{"compound": "orthorhombic ordered TiTaSi1.5Ge0.5", "space_group": "Pmm2", "system": "(001) plane strained biaxially by +1.2%", "method": "GGA-PBEsol", "cell parameter a [Å]": 3.509, "b [Å]": 7.733, "lattice parameter c [Å]": 4.555, "density [g cm⁻³]": 8.257, "average nearest-neighbor distance [Å]": 2.597, "shortest Si nearest-neighbour distance [Å]": 2.573}
{"compound": "hexagonal HfB2", "system": "under an applied pressure of 8 GPa", "method": "GGA-PBEsol", "cell parameter a [Å]": 3.101, "lattice parameter c [Å]": 3.415, "density [g cm⁻³]": 11.69, "average nearest-neighbor distance [Å]": 2.018, "shortest Hf nearest-neighbour distance [Å]": 2.474, "longest Hf bond length in the first coordination shell [Å]": 2.474, "measured": "HfB2 (AlB2 type, P6/mmm) at ambient pressure: a = 3.142, c = 3.477 Å; HfB2 (P6/mmm) at ambient pressure: density = 11.2 g/cm³ (ceramic, bulk density)"}
{"compound": "hexagonal TlSe", "space_group": "P6_3/mmc", "method": "r2SCAN meta-GGA", "cell parameter a [Å]": 5.126, "lattice parameter c [Å]": 5.848, "density [g cm⁻³]": 7.072, "average nearest-neighbor distance [Å]": 2.924, "shortest Se nearest-neighbour distance [Å]": 2.924, "longest Se bond length in the first coordination shell [Å]": 2.959, "measured": "TlSe (tetragonal, I4/mcm): density = 8.2 g/cm³"}
{"compound": "delta-SnAu", "method": "GGA-PBEsol", "cell parameter a [Å]": 4.336, "lattice parameter c [Å]": 5.538, "density [g cm⁻³]": 11.63, "average nearest-neighbor distance [Å]": 2.815, "shortest Au nearest-neighbour distance [Å]": 2.769, "longest Au bond length in the first coordination shell [Å]": 2.861, "measured": "a = 4.323, c = 5.517 Å (δ), density = 11.74 g/cm³ (δ, NiAs type)"}
{"compound": "monoclinic V6La4O19", "space_group": "C2", "method": "PBE+U", "cell parameter a [Å]": 12.59, "b [Å]": 8.999, "lattice parameter c [Å]": 8.903, "cell angle beta (conventional cell) [degrees]": 134.8}
{"compound": "CdCl2", "system": "sheet", "method": "GGA-PBEsol", "cell parameter a [Å]": 3.817, "average nearest-neighbor distance [Å]": 2.627, "distance between the outermost atomic planes [Å]": 2.859, "shortest Cl nearest-neighbour distance [Å]": 2.627, "longest Cl bond length in the first coordination shell [Å]": 2.627}
{"compound": "trigonal VSc2N3", "space_group": "P-3m1", "system": "[11-20] axis strained uniaxially by +1.2%", "method": "DFT-LDA", "cell parameter a [Å]": 3.032, "lattice parameter c [Å]": 7.414, "density [g cm⁻³]": 5.106, "average nearest-neighbor distance [Å]": 2.120, "shortest N nearest-neighbour distance [Å]": 2.067, "longest N bond length in the first coordination shell [Å]": 2.190}
{"compound": "trigonal Sn2AuPd2Cu", "space_group": "P-3m1", "system": "under an applied pressure of 10 GPa", "method": "r2SCAN meta-GGA", "cell parameter a [Å]": 4.528, "lattice parameter c [Å]": 5.421, "density [g cm⁻³]": 12.26, "average nearest-neighbor distance [Å]": 2.655, "shortest Sn nearest-neighbour distance [Å]": 2.627, "longest Sn bond length in the first coordination shell [Å]": 3.017}
{"compound": "orthorhombic ordered In0.5Ga0.5Se0.5Te0.5", "space_group": "Ima2", "system": "(001) plane strained biaxially by -2.4%", "method": "r2SCAN meta-GGA", "cell parameter a [Å]": 6.778, "b [Å]": 7.800, "lattice parameter c [Å]": 8.641, "density [g cm⁻³]": 5.686, "average nearest-neighbor distance [Å]": 2.800, "shortest Te nearest-neighbour distance [Å]": 2.819}
{"compound": "monoclinic CrGa2Sr3O8", "space_group": "P2_1", "method": "PBE+U", "cell parameter a [Å]": 5.562, "b [Å]": 5.459, "lattice parameter c [Å]": 12.04, "cell angle beta (conventional cell) [degrees]": 90.50}
{"compound": "tetragonal ordered Ta0.5Nb0.5", "space_group": "P4/nmm", "method": "GGA-PBE", "cell parameter a [Å]": 3.313, "lattice parameter c [Å]": 13.26, "density [g cm⁻³]": 12.50, "average nearest-neighbor distance [Å]": 2.866, "shortest Ta nearest-neighbour distance [Å]": 2.869, "longest Ta bond length in the first coordination shell [Å]": 2.876}
{"compound": "Cs6AuCuO2", "space_group": "P-6m2", "system": "-0.5% biaxial strain in the (0001) plane", "method": "GGA-PBEsol", "cell parameter a [Å]": 7.694, "density [g cm⁻³]": 5.076, "average nearest-neighbor distance [Å]": 2.974, "shortest Cs nearest-neighbour distance [Å]": 2.756, "longest Cs bond length in the first coordination shell [Å]": 2.756}
{"compound": "Mo2S3Te", "space_group": "P3m1", "method": "PBE+D3(BJ)", "cell parameter a [Å]": 3.229, "lattice parameter c [Å]": 12.44, "density [g cm⁻³]": 6.144, "average nearest-neighbor distance [Å]": 2.458}
{"compound": "tetragonal NbTiSr2O6", "space_group": "P4/mmm", "method": "GGA-PBEsol", "cell parameter a [Å]": 3.959, "lattice parameter c [Å]": 7.919, "density [g cm⁻³]": 5.512, "average nearest-neighbor distance [Å]": 2.121}
{"compound": "tetragonal GeTiO3", "space_group": "I4/m", "system": "under an applied pressure of 0.5 GPa", "method": "GGA-PBE", "cell parameter a [Å]": 12.43, "lattice parameter c [Å]": 3.708, "density [g cm⁻³]": 3.908, "average nearest-neighbor distance [Å]": 1.853, "⟨d⟩ from the Ti site to its 5 NNs [Å]": 1.955}
{"compound": "trigonal ordered In0.25Ga0.75Te0.5Se0.5", "space_group": "P3m1", "system": "[0001] axis strained uniaxially by +1%", "method": "PBE+D3(BJ)", "cell parameter a [Å]": 3.989, "lattice parameter c [Å]": 16.51, "density [g cm⁻³]": 5.379, "average nearest-neighbor distance [Å]": 2.575, "shortest Ga nearest-neighbour distance [Å]": 2.448, "longest Ga bond length in the first coordination shell [Å]": 2.650}
{"compound": "orthorhombic PtFe6Mn", "space_group": "Cmmm", "method": "GGA-PBE", "cell parameter a [Å]": 5.825, "b [Å]": 11.60, "lattice parameter c [Å]": 2.894, "density [g cm⁻³]": 9.942, "average nearest-neighbor distance [Å]": 2.477, "shortest Mn nearest-neighbour distance [Å]": 2.504}
{"compound": "ZrCl4", "space_group": "P2/c", "system": "at 1.5 GPa", "method": "r2SCAN+D3(BJ)", "cell parameter a [Å]": 6.127, "b [Å]": 7.109, "lattice parameter c [Å]": 6.113, "density [g cm⁻³]": 3.082, "average nearest-neighbor distance [Å]": 2.385, "shortest Zr nearest-neighbour distance [Å]": 2.316, "measured": "ZrCl4 (P2/c): a = 6.361, b = 7.407, c = 6.256 Å (X-ray diffraction, on the paper's own axes); ZrCl4 (monoclinic, P2/c) at ambient pressure: density = 2.803 g/cm³ (288 K)"}
{"compound": "hexagonal ordered W0.5Mo0.5S2", "space_group": "P-6m2", "system": "(0001) plane strained biaxially by +2%", "method": "PBE+D3(BJ)", "cell parameter a [Å]": 3.214, "lattice parameter c [Å]": 12.02, "density [g cm⁻³]": 6.300, "average nearest-neighbor distance [Å]": 2.417, "shortest W nearest-neighbour distance [Å]": 2.420, "longest W bond length in the first coordination shell [Å]": 2.420}
{"compound": "monoclinic Pt4CoFe3", "space_group": "C2/m", "system": "[001] axis strained uniaxially by -0.5%", "method": "GGA-PBE", "cell parameter a [Å]": 9.280, "b [Å]": 5.447, "lattice parameter c [Å]": 4.616, "density [g cm⁻³]": 15.07, "average nearest-neighbor distance [Å]": 2.669, "shortest Pt nearest-neighbour distance [Å]": 2.662}
{"compound": "Y2O3", "space_group": "P21/m", "system": "+1.5% biaxial strain in the (010) plane", "method": "r2SCAN meta-GGA", "cell parameter a [Å]": 9.238, "b [Å]": 3.358, "lattice parameter c [Å]": 9.422, "density [g cm⁻³]": 5.351, "average nearest-neighbor distance [Å]": 2.265, "shortest O nearest-neighbour distance [Å]": 2.215, "measured": "unstrained Y2O3 (bcc, Ia-3): density = 5.03 g/cm³"}
{"compound": "monoclinic Ni6VNb", "space_group": "C2/m", "system": "[001] axis strained uniaxially by -2%", "method": "GGA-PBEsol", "cell parameter a [Å]": 8.081, "b [Å]": 3.571, "lattice parameter c [Å]": 6.925, "density [g cm⁻³]": 9.118, "average nearest-neighbor distance [Å]": 2.459, "shortest Nb nearest-neighbour distance [Å]": 2.533}
{"compound": "monoclinic ordered WSe1.25Te0.75", "space_group": "Cm", "method": "PBE+D3(BJ)", "cell parameter a [Å]": 27.11, "b [Å]": 3.362, "lattice parameter c [Å]": 5.801, "density [g cm⁻³]": 9.695, "average nearest-neighbor distance [Å]": 2.582, "cell angle beta (conventional cell) [degrees]": 101.3}
{"compound": "tetragonal SnTiSr2O6", "space_group": "P4/mmm", "method": "GGA-PBEsol", "cell parameter a [Å]": 3.989, "lattice parameter c [Å]": 7.943, "density [g cm⁻³]": 5.752, "average nearest-neighbor distance [Å]": 2.123}